First-principles data

At the revTPSS level, MnP-type PdGe [Pnma] shows a formation energy from the elements of -0.51 eV atom⁻¹. At the B3LYP level, rock salt CdO (remark: without LO-TO splitting) shows an ω_max(Γ) of 227 1/cm. In the lab, it shows a highest zone-centre phonon of 262 cm⁻¹ (rocksalt, infrared measurements). According to optB88-vdW, α-BeSO4 has a computed bandgap energy of 6.93 eV. According to r²SCAN+rVV10, D024 ZrPd3 [P63/mmc] has a cohesive energy per atom of 5.68 eV atom⁻¹. According to LAK, K3SmGa3B12S12I [P6322] has a formation energy from the elements of -0.95 eV atom⁻¹. According to DFT-PBEsol, V5Si3 [I4/mcm] has an atomic volume of 12.7 Å³ per atom. In experiments on it, the volume is 13.21 Å³/atom (diffraction). According to optB86b-vdW, Cu4O3 [I41/amd] has a formation energy from the elements of -0.58 eV atom⁻¹. At the r²SCANh level, A15 V3Si shows a magnetization M of 0.24 μ_B/atom. According to r²SCAN, corrected for spin-orbit coupling, cubic Hf3N4 [I-43d] has a computed bandgap energy of 1.25 eV. Experimentally, it has a band gap of 1.8 eV (at an unstated temperature, by x-ray absorption and emission). At the r²SCAN-L level, Cs3Bi2I6Cl3 [P-3m1] shows an atomic volume of 43.4 Å³ per atom. According to DFT (r2SCAN), K3SmAs2S8 [C2/c] has an atomic volume of 28.2 Å³ per atom. When it is measured, the volume is 27.49 Å³/atom (220 K, diffraction). According to r²SCAN+D4, KV4O10 [Cmcm] has an a-axis lattice constant of 3.639 Å, a lattice parameter b of 11.463 Å and a lattice constant c of 18.829 Å. In experiments on KV4O10 (Cmcm), a = 3.678, b = 11.612, c = 18.633 Å (diffraction, on the paper's own axes).